First-principles data

Crystal, Space group, System, experimental value, Functional, Result
Sr2SbTaO6, R-3, at 6 GPa, -, HSE06@PBE, "theoretical direct gap Eg,dir 2.429 eV"
CdHgZn4Se6, P3m1, -, -, B3LYP, "theoretical direct gap Eg,dir 1.300 eV"
Ba4Hf3Se10, I4/mmm, -, -, HISS+SOC, "theoretical direct gap Eg,dir 1.473 eV"
Rb2Al2Se3S, P1, at 2 GPa, -, PBEsol+D3(BJ), "theoretical direct gap Eg,dir 3.011 eV"
RuO4, C2/c, at 1.5 GPa, -, ωB97X, "theoretical direct gap Eg,dir 8.657 eV; median photon energy hν for optical transitions 11.89 eV"
Mg6Zn3HgS2Te8, Cm, +2% biaxial strain in the (100) plane, -, HSE, "theoretical direct gap Eg,dir 1.749 eV; energy relative to the unstrained structure 3.512 meV atom⁻¹; average in-plane stress (σxx + σyy)/2 (tensile > 0) 0.888 GPa"
Li2Ti7Nb6O30, P3, "-4.5% uniaxial strain along [1-100], other dimensions held", -, DD-PBE0, "theoretical direct gap Eg,dir 4.144 eV"
ZnSnO3, R-3c, -, "ZnSnO3 (R-3): band gap = 3.7 eV (powder, optical absorption)", GGA-PBEsol, "theoretical direct gap Eg,dir 1.244 eV"
GeSi13, Cm, "+1.6% uniaxial strain along [010], other dimensions held", -, r²SCAN, "theoretical direct gap Eg,dir 0.985 eV"
AgIn3P2Se2, P-4m2, -, -, M06-SX, "theoretical direct gap Eg,dir 1.048 eV"
RbK2Cu3Sb2, R-3m, on the lattice of RbK2Cu3As2, -, BLYP, "theoretical direct gap Eg,dir 1.169 eV"
LiIBr2, P6_3/mmc, -, -, HSE, "theoretical direct gap Eg,dir 1.719 eV"
orthorhombic PbCl2, -, -, "band gap = 4.86 eV (probably a direct gap, at an unstated temperature, from optical spectra, on microcrystals embedded in NaCl)", WC, "theoretical direct gap Eg,dir 3.806 eV"
ScBiS3, R3c, +2% biaxial strain in the (0001) plane, -, B3LYP, "theoretical direct gap Eg,dir 2.995 eV"
2H-SnS2, -, -, "smallest direct gap = 2.88 eV (CdI2 type (C6), direct transition, optical absorption)", rev-vdW-DF2, "theoretical direct gap Eg,dir 1.557 eV"
ScPS2Se2, P1, -, -, DD-r²SCANH, "theoretical direct gap Eg,dir 2.047 eV"
GaInPAs, Pmm2, -, -, QSGW, "theoretical direct gap Eg,dir 1.474 eV"
CSe2, Pa-3, -, -, DD-r²SCANH, "theoretical direct gap Eg,dir 4.255 eV"
CdSc2O4, P-42m, -, -, optB88-vdW, "theoretical direct gap Eg,dir 2.800 eV"
MgC2, P4_2/mnm, -1.5% biaxial strain in the (100) plane, -, r²SCANh, "theoretical direct gap Eg,dir 3.808 eV"
S, P21/c, -, -, B1WC, "theoretical direct gap Eg,dir 3.408 eV"
C7H5NO5, P-1, -, -, r²SCAN+D3(BJ), "theoretical direct gap Eg,dir 2.733 eV"
HfO2, Pca21, -, "HfO2 (monoclinic, P21/c): smallest direct gap = 5.61 eV (powder, 300 K, diffuse reflectance)", HSE, "theoretical direct gap Eg,dir 6.351 eV; mh* (harmonic average over directions) 1.874 m_0"
C4H3F2N, Pbca, at 2 GPa, -, LDA, "theoretical direct gap Eg,dir 3.022 eV"